CeBe4N4 (I4/m) / PBE / volume per atom: 8.6 Å³/atom
Ruddlesden–Popper Cs3Pb2Br7 / r2SCAN+rVV10 / volume per atom: 42.2 Å³/atom
Ac2Ti3Si2O13 (Cm) / r2SCAN / volume per atom: 12.7 Å³/atom
In3TaS4 (No. 217) / r2SCAN / volume per atom: 27.9 Å³/atom
Na3RhH4 (I4/mmm) / r2SCAN / volume per atom: 11.9 Å³/atom
CoTeO4 (No. 14) / r2SCAN+U / volume per atom: 11.2 Å³/atom
CaCd2P2 (No. 164) / PBEsol / volume per atom: 21.6 Å³/atom; vs observed: volume = 22.28 Å³/atom (diffraction)
bismuth trifluoride (No. 221) / r2SCAN / volume per atom: 23.2 Å³/atom; vs observed: BiF3 (Fm-3m): volume = 12.09 Å³/atom (295 K, diffraction)
potassium tetrafluoropalladate(II) (No. 12) / r2SCAN / volume per atom: 17.2 Å³/atom
LiFe3O6 (No. 146) / r2SCAN / volume per atom: 9.5 Å³/atom
BaCr2As2 (I4/mmm) / r2SCAN+rVV10 / volume per atom: 22.2 Å³/atom
LuNiB2 (No. 62) / PBE / volume per atom: 11.2 Å³/atom
SiTeS (No. 24) / r2SCAN / volume per atom: 28.7 Å³/atom
La2Cu8Zn9 (No. 166) / r2SCAN / volume per atom: 15.2 Å³/atom
K2Te5 (No. 64) / r2SCAN+rVV10 / volume per atom: 36.8 Å³/atom
Ti6Ta4N5 (No. 38) / r2SCAN / volume per atom: 12.6 Å³/atom
indium oxyfluoride (No. 70) / r2SCAN / volume per atom: 13.2 Å³/atom; vs observed: volume = 12.48 Å³/atom (diffraction)
NaVTeO6 (P3) / r2SCAN / volume per atom: 12.7 Å³/atom
CsKCr3S4 (P1) / r2SCAN+rVV10 / volume per atom: 25.0 Å³/atom
Sc4BeSi5 (P4/m) / r2SCAN / volume per atom: 16.4 Å³/atom
SrRh2Sb2 (No. 129), spin polarization neglected / PBE / volume per atom: 22.6 Å³/atom
hafnium titanate (No. 13) / r2SCANh / volume per atom: 11.0 Å³/atom
vanadomalayaite (CaVSiO5) / r2SCAN+U / volume per atom: 11.2 Å³/atom
LiMgPdSb (F-43m) / PBE / volume per atom: 18.2 Å³/atom